1. L10 NiFe (P4/mmm), -4.5% biaxial strain in the (001) plane, other dimensions held: PBEsol (remark: without LO-TO splitting) highest Γ-point phonon frequency 345 cm^-1
2. tetragonal rutile tin dioxide, -1.6% isotropic strain within the (001) plane: LDA (remark: without LO-TO splitting) highest Γ-point phonon frequency 777 cm^-1; vs expt.: unstrained SnO2 (rutile, P42/mnm): highest zone-centre phonon = 782 cm⁻¹ (single crystal, B2g)
3. monoclinic AuAsP2Se7 (C2, no. 5): SevenNet-l3i5+D3(BJ) (machine-learned potential) (remark: without LO-TO splitting) highest Γ-point phonon frequency 429 cm^-1
4. Li3As (Fm-3m): revPBE+D3(BJ) (remark: without LO-TO splitting) highest Γ-point phonon frequency 450 cm^-1
5. orthorhombic SiGe (Pmma, no. 51), -1.2% isotropic strain within the (100) plane: PBEsol (remark: without LO-TO splitting) highest Γ-point phonon frequency 486 cm^-1; vs expt.: Si0.5Ge0.5 (diamond-type random alloy, Fd-3m): highest zone-centre phonon = 490 cm⁻¹ (film, 300 K, Raman scattering)
6. rhombohedral SnSiC2 (R3m, no. 160), +2.4% isotropic strain within the (0001) plane: PBEsol (remark: without LO-TO splitting) highest Γ-point phonon frequency 789 cm^-1
7. trigonal Cd2SSe (P3m1, no. 156), uniaxial strain ∥ [0001]: +0.75%: PET-OMAD-S (machine-learned potential) (remark: without LO-TO splitting) highest Γ-point phonon frequency 259 cm^-1
8. Li2BiCl5 (I4/m): AM05 (remark: without LO-TO splitting) highest Γ-point phonon frequency 500 cm^-1
9. monoclinic Pb4ICl7 (Pm, no. 6): LDA (remark: without LO-TO splitting) highest Γ-point phonon frequency 216 cm^-1
10. orthorhombic Ag6GaBi (Pmm2, no. 25): SevenNet-0 (machine-learned potential) (remark: without LO-TO splitting) highest Γ-point phonon frequency 149 cm^-1
11. B1 zirconium nitride: PBEsol (remark: without LO-TO splitting) highest Γ-point phonon frequency 504 cm^-1
12. tetragonal Sb2TaMoO8 (I-4, no. 82): SevenNet-l3i5 (machine-learned potential) (remark: without LO-TO splitting) highest Γ-point phonon frequency 800 cm^-1
13. trigonal SnSi3 (P-3m1, no. 164): GFN1-xTB (tight binding) (remark: without LO-TO splitting) highest Γ-point phonon frequency 456 cm^-1
14. cubic Al3InP4 (P-43m, no. 215), using the InGa3P4 cell parameters: PBEsol (remark: without LO-TO splitting) highest Γ-point phonon frequency 429 cm^-1
15. orthorhombic GeSi3 (Fmm2, no. 42), [001] axis strained by -1.5%, remaining dimensions unchanged: GFN1-xTB (tight binding) (remark: without LO-TO splitting) highest Γ-point phonon frequency 458 cm^-1; vs expt.: Si0.75Ge0.25 (diamond-type random alloy, Fd-3m): highest zone-centre phonon = 502 cm⁻¹ (film, 300 K, Raman scattering)
16. rhombohedral Ga2TeSe (R3m, no. 160): rev-vdW-DF2 (remark: without LO-TO splitting) highest Γ-point phonon frequency 281 cm^-1